Computed values

Q: What does DFT-r2SCAN give for Cu5Pt5Pr2 in Pmmm?
A: The elastic shear modulus is 68 GPa and the tensile modulus is 179 GPa.

Task: estimate the r2SCAN+rVV10 result for SnInNaSe4 in I-4.
Answer: density ρ 4.41 g/cc, decomposition energy ΔE_d (compound minus competing phases) 49 meV per atom and cohesive energy E_c 3.28 eV per atom

Q: What does DFT-r2SCAN give for W2Ba3O9 in R-3c?
A: The electron polaron level below the CBM is 1.97 eV and the self-trapping energy of the electron polaron is 0.74 eV.

Task: estimate the DFT-r2SCAN result for HgAgS in C2/m.
Answer: density ρ 7.80 g/cc, decomposition energy ΔE_d (compound minus competing phases) 3 meV per atom and cohesive energy E_c 2.25 eV per atom

Experiment gives TaTl3S4 (I-43m) a band gap of 2.7 eV (optical absorption edge).
Q: What does DFT-HSE06 give for TaTl3S4 in I-43m?
A: The calculated energy band gap is 3.23 eV.

Q: What does DFT-r2SCAN give for ordered Sn0.5Si0.5Se2 (110) in I-4?
A: The surface energy σ is 0.37 J/m².

Task: estimate the r2SCAN+rVV10 result for CON2S2 in P212121.
Answer: magnetic moment per atom 0.00 Bohr magnetons per atom

Q: What does DFT-r2SCAN give for ThHf3N5 in Cmcm?
A: The B_0 is 235 GPa.

Task: estimate the DFT-r2SCAN result for Ca7GeRu16O48 in P31m.
Answer: density ρ 5.03 g/cc, decomposition energy ΔE_d (compound minus competing phases) 49 meV per atom and cohesive energy E_c 5.13 eV per atom

Task: estimate the DFT-r2SCAN result for the (11-24) surface of hexagonal MnNiGa in P63/mmc.
Answer: surface energy σ 1.64 J/m²

Q: What does DFT-r2SCAN give for CuLa3GeSe7 in P63?
A: The formation energy from the elements is -1.64 eV per atom.

Q: What does r2SCAN+rVV10 give for CdCu2SiS4 (010) in Pc?
A: The electron affinity χ from a semilocal functional is 3.60 eV and the semi-local DFT ionization potential (IP) is 5.24 eV.